Computed values

Mo$_{2}$Nb (0001) (P$\bar{3}$m1, #164), 8.4 Å film / PBE / surface energy per unit area: 3.1 J/m2
AlN (P-6m2) / vdW-DF / average volume per atom: 13 Å³/atom [measured: AlN (P63mc): volume 10.43 Å³/atom (diffraction)]
Al$_{2}$AsGaP$_{2}$ (11$\bar{2}$0) (P3m1, #156), 5.9 Å film / LDA / ionization potential (IP): 5.7 eV
AsGaInN (11$\bar{2}$0) (P3m1, #156), 7.5 Å film / PBEsol / surface energy per unit area: 0.5 J/m2
Bi$_{2}$BrI$_{5}$ (Cm, #8) / r²SCAN+D4 / electron effective mass m*: 0.42 m0
NbWSe4 (P-6m2), neutral Cu interstitial, under -2.4% of biaxial strain in the (0001) plane, 24-atom cell, from the pure elements / LDA (remark: doubtful: it includes the strain energy of another functional's geometry) / ΔE$_{f}$: 0.2 eV
Li2MnO2 (P-3m1), N substituting for O, 16.7% N / PBEsol / lattice parameter a: 3.151 Å / lattice constant c: 5.209 Å / average distance from the impurity site to the 7 nearest atoms: 2.067 Å / volumetric strain based on volume per atom: -1.481 %
HfSe$_{6}$TiZr, neutral vacancy on the Hf sublattice in a sheet, 36-atom cell / PBEsol / work function Φ: 6.0 eV